Computed values

formula, space group, case, functional, remark, result, observed
TiMo, R-3m, -, PBEsol, -, density of states within about 0.2 eV of the Fermi level 1.235 states/eV per atom; mean Fermi velocity 4.198 10⁵ m/s; energy relative to the C2/m structure 96.64 meV/atom, -
CrMoN2, P-3m1, under biaxial strain of -1.5% in the (0001) plane, PBE, doubtful, "density of states within about 0.2 eV of the Fermi level 0.657 states/eV per atom; mean Fermi velocity 4.582 10⁵ m/s; energy relative to the unstrained cell 8.633 meV/atom; mean in-plane stress, positive in tension -10.52 GPa", -
Hf2Ti3N5, C2/m, -, r2SCAN, -, density of states within about 0.2 eV of the Fermi level 0.388 states/eV per atom, -
BaC2, P6/mmm, -, PBEsol, doubtful, density of states within about 0.2 eV of the Fermi level 0.231 states/eV per atom, -
orthorhombic platinum monogermanide, -, -, LDA, -, density of states within about 0.2 eV of the Fermi level 0.246 states/eV per atom, -
CoNiAl2, P4/mmm, at the lattice parameters of CoPtAl2, r2SCAN, -, density of states within about 0.2 eV of the Fermi level 0.386 states/eV per atom; mean Fermi velocity 5.893 10⁵ m/s; spin polarisation near the Fermi level -1.82 %; largest spin moment on one atom 1.006 μB, -
NiZnSn2, P-3m1, 2.5 GPa, PBEsol, -, density of states within about 0.2 eV of the Fermi level 0.370 states/eV per atom; mean Fermi velocity 9.152 10⁵ m/s, -
Sn5Ge4Si, Cm, -, r2SCAN, -, density of states within about 0.2 eV of the Fermi level 0.033 states/eV per atom, -
VMo2Si6, Fmmm, -1.5% biaxial strain in the (100) plane, PBE, -, "density of states within about 0.2 eV of the Fermi level 0.344 states/eV per atom; energy relative to the unstrained cell 9.915 meV/atom; mean in-plane stress, positive in tension -8.227 GPa", -
B2 VRu, Pm-3m, -, r2SCAN, -, density of states within about 0.2 eV of the Fermi level 1.496 states/eV per atom; mean Fermi velocity 3.217 10⁵ m/s; shear modulus (Hill average) 89.49 GPa; Young's modulus (Hill average) 242.2 GPa; elastic constant C11 370.7 GPa; elastic constant C12 226.3 GPa, -
CoMoS2Se2, Cm, -, LDA, -, density of states within about 0.2 eV of the Fermi level 0.623 states/eV per atom, -
CaCu5-type LaCo5, -, under biaxial strain of +1.6% in the (11-20) plane, PBE, -, density of states within about 0.2 eV of the Fermi level 1.490 states/eV per atom; spin polarisation near the Fermi level -79.10 %; largest spin moment on one atom 1.474 μB, "unstrained LaCo5 (P6/mmm): ordered moment 1.6 μB (for Co, 293 K, time-of-flight neutron powder diffraction)"